Calculated properties

Within r2SCAN, Ti₂ZrMoC₄ in C2/m, #12 (ε_biax = -1.5% in the (001) plane, all other strains zero) is found to have a computed band gap of 0.00 eV.
Hf₂TiO₆ in Immm, #71 was studied in PBEsol, where its computed band gap equals 1.61 eV.
Within PBE0, HfZr3O8 in Pmmm (at 3 GPa) is found to have a computed band gap of 5.79 eV.
Within PBE, MgCr4O8 in F-43m (+1% biaxial strain in the (001) plane) is found to have a computed band gap of 0.00 eV.
Within HSE06@PBE, an atomically thin sheet of Sb₄SSe₂Te₃ is found to have a computed band gap of 1.02 eV.
Within PBE, wurtzite MgO in P63mc is found to have a computed band gap of 3.50 eV. In experiments on MgO (magnesia, Fm-3m), the band gap is 7.8 eV.
Within optB88-vdW, 1T-HfS2 in P-3m1 is found to have a computed band gap of 0.89 eV. Experimentally, HfS2 (P-3m1) has a band gap of 2.0 eV (1T layered).
2H-YCuO₂ in P6₃/mmc, #194 was studied in HSE06+D3(BJ)-ATM, where its computed band gap equals 4.02 eV. As measured, YCuO2 (phase not stated) has an optical gap of 3.5 eV.
GaTaAs₂Br₂ in Pm, #6 was studied in HSE06, where its computed band gap equals 0.75 eV.
Within PBE, Sr₂TiPbO₆ in P4/mmm, #123 (at 1.5 GPa) (remark: doubtful) is found to have a computed band gap of 0.26 eV.
Zn₃CdS₂SeTe in Cm, #8 ((001)-plane biaxial strain: +1.5%) was studied in HSE06@PBE, where its computed band gap equals 1.27 eV.
Ruddlesden-Popper Sr2SnO4 in I4/mmm (+1.6% biaxial strain in the (110) plane, other dimensions held) was studied in PBEsol, where its computed band gap equals 2.53 eV. In the lab, unstrained Sr2SnO4 (Cmce) shows an optical gap of 4.6 eV (roughly, at an unstated temperature, by optical absorption).
GaAlO₃ in R3m, #160 ((0001)-plane biaxial strain: +2%) was studied in B3LYP, where its computed band gap equals 4.48 eV. In experiments on GaAlO3 (alloy, R-3c), the band gap is 6.45 eV (film, XPS energy-loss onset).
Within HSE06, tetragonal PbVO₃ ((001)-plane biaxial strain: +2.25%) (remark: doubtful: the step to a band edge, which was taken from another method's bands, may not hold here) is found to have a computed band gap of 2.97 eV.
Within PBE+D4, K₂HgAs in P6₃/mmc, #194 ((101̄0)-plane biaxial strain: +2%) is found to have a computed band gap of 0.00 eV.
Sc6GaN7 in Immm (+0.5% biaxial strain in the (100) plane) was studied in PBEsol, where its computed band gap equals 0.17 eV.
Within WC, AlPO₄ in I4̄, #82 is found to have a computed band gap of 5.83 eV. Experiment gives AlPO4 (phase not stated) an optical gap of 8.1 eV.
Within r2SCAN, Ga₂LuAlO₆ in R3, #146 (-1% [0001] uniaxial strain) is found to have a computed band gap of 3.96 eV.
Within r2SCAN+rVV10, GaSc₃O₆ in R3, #146 is found to have a computed band gap of 4.87 eV.
Within optB88-vdW, ZrSiC₂ in P6₃mc, #186 (-0.75% [0001] uniaxial strain) is found to have a computed band gap of 0.90 eV.
Within LDA, NaLi₂CuO₂ in I4mm, #107 ((001)-plane biaxial strain: -1.5%) is found to have a computed band gap of 2.48 eV.
Within HSE06, AuInCl₄ in C2/m, #12 is found to have a computed band gap of 2.23 eV.
Within PBEsol, Ge2STe in Cm (-4.5% uniaxial strain along [010], other dimensions held) is found to have a computed band gap of 0.00 eV.
LiMgPO4 in Pnma was studied in PBEsol, where its computed band gap equals 5.53 eV.
SbNbCSn in P3m1, #156 (at 0.5 GPa) was studied in PBE, where its computed band gap equals 0.00 eV.
Ga₃InO₆ in Cm, #8 was studied in HSE06@PBE, where its computed band gap equals 3.33 eV. As measured, (In0.25Ga0.75)2O3 (alloy) has a band gap of 4.55 eV (PLD film).
Within SCAN, YAl₅N₆ in P3̄m1, #164 (at 4 GPa) is found to have a computed band gap of 0.50 eV.
Within GW (G₀W₀@PBEsol), InGa2AlP4 in Pm (+2% uniaxial strain along [001]) is found to have a computed band gap of 1.78 eV.
TaNbMo₂P₄ in Pmm2, #25 was studied in WC, where its computed band gap equals 0.00 eV.
Within GW (G₀W₀@PBE), Zr2SSe3 in P3m1 is found to have a computed band gap of 0.71 eV.
Within r2SCAN, BiAsO₄ in P2₁/c, #14 is found to have a computed band gap of 3.89 eV.
Si₅Ge₂Sn₃ in R3m, #160 (at 1.5 GPa) was studied in PBEsol, where its computed band gap equals 0.00 eV.